According to DFT-PBE, HfSnO4(0 1 0) surface (P21/m) (6.9 Å film) has a theoretical VBM–CBM gap of 2.86 eV. According to HSE03, lead metasilicate (PbSiO3) (Cm) has a theoretical VBM–CBM gap of 0.21 eV. At the HSE06+D3(BJ) level, Si2GeO6 (C2) shows a theoretical VBM–CBM gap of 6.71 eV. According to HSEsol, an atomically thin sheet of Pb2SO has a theoretical VBM–CBM gap of 2.08 eV. At the RPBE level, TaW(0 1 0) surface (Cmmm) (13.9 Å film) shows a theoretical VBM–CBM gap of 0.00 eV. According to HSE06@PBE, gamma-tellurium dioxide(0 1 0) surface (7.7 Å film) has a theoretical VBM–CBM gap of 4.34 eV. When bulk TeO2 (P41212) is measured, the band gap is 3.58 eV (powder, 295 K, diffuse reflectance). At the DFT (LDA) level, ordered Ta0.5Nb0.5N(0 1 0) surface (Imm2) (7.2 Å film) shows a theoretical VBM–CBM gap of 0.00 eV. According to DFT-HSE06, Sc2Ge2Se5 (P-3m1) has a theoretical VBM–CBM gap of 1.25 eV. At the DFT-PBEsol level, ScIn2Al3Mg3O12 (Cm) shows a theoretical VBM–CBM gap of 3.00 eV. At the DFT-PBEsol level, the (1 0 0) surface plane of zirconium silicon sulfide (ZrSiS) (P4/nmm) (8.8 Å film) shows a theoretical VBM–CBM gap of 0.00 eV. Measurements on bulk ZrSiS (tetragonal layered, P4/nmm) find a band gap of 0 eV (metallic, no gap). According to PBE0@PBE, Janus SnSSe has a theoretical VBM–CBM gap of 2.29 eV. As measured, SnSSe (alloy, P-3m1) has a band gap of 1.59 eV (nanostructure, diffuse reflectance). According to HSE06@PBE, zirconium germanate (ZrGeO4) (I-4m2) has a theoretical VBM–CBM gap of 4.34 eV. At the PBEsol+D3 level, an atomically thin sheet of indium monosulfide (InS) (P63/mmc) (1 layer) shows a theoretical VBM–CBM gap of 1.82 eV. Experimentally, bulk InS (β, orthorhombic, Pnnm) has a band gap of 2.07 eV (indirect). At the DFT-PBE level, an atomically thin sheet of ordered GeTe0.75Se0.25 shows a theoretical VBM–CBM gap of 0.89 eV. At the DFT-PBE level, TlAlPAs (P3m1) shows a theoretical VBM–CBM gap of 0.21 eV. At the DFT-PBEsol level, Li4H8O4Br3Cl (Pm) shows a theoretical VBM–CBM gap of 4.55 eV. According to DFT-PBE, Hf3N2 (C2/m) has a theoretical VBM–CBM gap of 0.00 eV. At the PBE0@PBE level, Sb2S3 (Pnma) shows a theoretical VBM–CBM gap of 2.35 eV. As measured, it has a band gap of 1.62 eV. At the DFT-PBE level, the (110) surface of Fe3CoB2 (Fmm2) (3.6 Å film) shows a theoretical VBM–CBM gap of 0.00 eV. According to PBEsol+D3(BJ), the (010) surface of Mg3ZnO4 (C2/m) (6.0 Å film) has a theoretical VBM–CBM gap of 1.59 eV. According to HSE06@PBE, ordered ZnSe0.5Te0.5(11-20) surface (P3m1) (4.1 Å film) has a theoretical VBM–CBM gap of 3.61 eV. As measured, bulk ZnSe0.5Te0.5 (alloy, F-43m) has a band gap of 2.3 eV. At the PBEsol+D3 level, Rb6IBr5 (C2/m) shows a theoretical VBM–CBM gap of 3.64 eV. At the HSE06@PBE level, Sr4Al3GaSi4H4 (P3m1) shows a theoretical VBM–CBM gap of 0.94 eV. At the DFT-PBEsol level, the (10-10) surface of ScNbC2 (R-3m) (5.5 Å film) shows a theoretical VBM–CBM gap of 0.00 eV.